Computed values

Within PET-OMAD-S (machine-learned potential), chalcopyrite magnesium silicon arsenide is found to have a shear modulus (VRH average) of 24.04 GPa, a Hill-averaged Young's modulus of 63.60 GPa, an elastic stiffness coefficient c11 of 89.82 GPa, an elastic stiffness coefficient c12 of 44.78 GPa, an elastic stiffness coefficient c13 of 52.32 GPa and an elastic stiffness coefficient c33 of 65.40 GPa.
Within r2SCAN, Cu2AuPSe4 [I-42m, #121] (remark: without LO-TO splitting) is found to have a top zone-centre optical mode of 353 cm-1.
Nb3Si5As [C2, #5] (with the lattice vectors of Nb3Ge5As) was studied in PBEsol, where its DOS near EF (about ±0.2 eV) equals 0.340 states/eV per atom.
ordered In0.2Al0.8P [Imm2, #44] (strained +6.75% in shear between [100] and [001]) was studied in r²SCANh, where its calculated bandgap equals 1.96 eV.
W5Ta [Cmmm, #65] was studied in EAM (force field), where its shear modulus (VRH average) equals 139.9 GPa, its Hill-averaged Young's modulus equals 361.3 GPa, its Poisson's ratio νH in the Hill approximation equals 0.291, its polycrystalline longitudinal elastic wave velocity vl equals 5.015 km/s, its aggregate shear-wave velocity VS equals 2.722 km/s and its Debye temperature (elastic) equals 357.9 K.
chalcopyrite silver indium sulfide was studied in PBEsol, where its atomic volume equals 23.9 Å^3/atom. In the lab, it shows a volume of 24.16 Å³/atom (diffraction).
Within HSE06, CdSi [Cmcm, #63] is found to have a calculated bandgap of 0.00 eV.
Within r2SCAN, Pt3Ti2ZrSi3 [P3m1, #156] is found to have a lowest ω_opt(Γ) (< 0 if imaginary) of 75.58 cm-1, a ⟨ε∞⟩ of 15.97 and a n_avg (long-wavelength limit, mean over directions) of 3.996.
Within HSE06+D3(BJ), PS2 [C2/m, #12] is found to have a lowest ω_opt(Γ) (< 0 if imaginary) of -220.8 cm-1.
Within r2SCAN, Ge5C3 [R3m] is found to have an atomic volume of 15.3 Å^3/atom.
Sn2Sr3O7 [Cmmm, #65] was studied in HSE06, where its calculated min. direct gap equals 3.846 eV.
Within PBEsol, MgZr2ScN [P4/mmm, #123] (with the lattice vectors of ScZr2ZnN) is found to have a calculated bandgap of 0.00 eV.
Within HSE06, Ge3SeTe2 [C2/c, #15] (remark: doubtful) is found to have a direction-averaged hole mass mh (harmonic mean) of 0.035 mₑ.
Within optB88-vdW, ZnSn2O3 [C2/m, #12] (remark: doubtful: it includes the strain energy of another functional's geometry) is found to have a ΔHf of -1.28 eV per atom.
Within PET-OMAD-S+D3(BJ) (machine-learned potential), K2CdSiS4 [C2] (remark: without LO-TO splitting) is found to have a top zone-centre optical mode of 516 cm-1.
ordered Ga0.5Al0.5BP2 [Amm2, #38] (ε_biax = -1% in the (001) plane) was studied in revM06, where its calculated min. direct gap equals 2.728 eV, its ΔE vs. the undeformed cell equals 2.448 meV atom⁻¹ and its avg. in-plane stress (+ = tension) equals -2.382 GPa.
Within r2SCAN, Ba2SrRuO6 [I4/m] (remark: not the ground state; without LO-TO splitting) is found to have a top zone-centre optical mode of 737 cm-1.
Within r²SCAN+SOC, HfIn2Ga [I-4m2] is found to have an atomic volume of 20.4 Å^3/atom.
Within PBEsol, AgMnF6 [R-3, #148] (with the lattice vectors of ReAgF6) (remark: without LO-TO splitting) is found to have a top zone-centre optical mode of 565 cm-1.
Within r²SCAN+SOC, AuAlSrS3 [Cmcm, #63] is found to have a calculated bandgap of 1.72 eV.
GaCu2Mg [P4/mmm, #123] was studied in HISS, where its atomic volume equals 14.2 Å^3/atom.
MoZr3 [Imma, #74] was studied in HSE06, where its calculated bandgap equals 0.00 eV.
Within r²SCAN+D3(BJ), PtZr2S4Se2 [P3m1, #156] is found to have an effective mass of electrons of 0.71 mₑ.
PtLuGe3 [I4mm, #107] was studied in PBEsol, where its calculated bandgap equals 0.00 eV.
Within PBEsol, LiBaAs [P63/mmc] (remark: without LO-TO splitting) is found to have a top zone-centre optical mode of 345 cm-1.
SnNb2Se6 [P-3m1, #164] was studied in r²SCAN+D3(BJ), where its lowest ω_opt(Γ) (< 0 if imaginary) equals 21.46 cm-1.
VNiF6 [R-3, #148] was studied in PBEsol+DMFT (remark: not the ground state), where its maximum long-time d-shell magnetic moment in the paramagnetic phase equals 1.916 μ_B and its largest instantaneous d-shell magnetic moment equals 1.938 μ_B.
Within HSE06, ordered Mg0.5Zn0.5SnAs2 [I-4, #82] (ε_biax = +2% in the (100) plane) is found to have a calculated min. direct gap of 0.752 eV, a ΔE vs. the undeformed cell of 5.115 meV atom⁻¹ and an avg. in-plane stress (+ = tension) of 1.541 GPa.
GaKGeSe3S [P1, #1] was studied in HSE06, where its atomic volume equals 29.4 Å^3/atom.
Within HSE06, AlTi2N [P63/mmc, #194] (remark: without LO-TO splitting) is found to have a top zone-centre optical mode of 617 cm-1.
Within HSE06, Ni4RhFe [Amm2, #38] (remark: doubtful: the cell isn't fully relaxed) is found to have a DOS near EF (about ±0.2 eV) of 0.295 states/eV per atom, a spin polarisation of the electronic states near the Fermi level of -22.93 % and a maximum spin magnetic moment on a single atom of 3.504 μ_B.
dititanium nitride (Ti2N) [P-3m1, #164] was studied in HSE06, where its atomic volume equals 12.1 Å^3/atom. When Ti2N (I41/amd) is measured, the volume is 12.58 Å³/atom (diffraction).